Computed values

When Heusler YCu2In is calculated with rSCAN, the volume is 17.9 Å³/atom. Experiment gives it a volume of 17.98 Å³/atom (diffraction).
We ran mBEEF on D019 Ti3In [P6_3/mmc, #194] and found that its volume is 17.7 Å³/atom.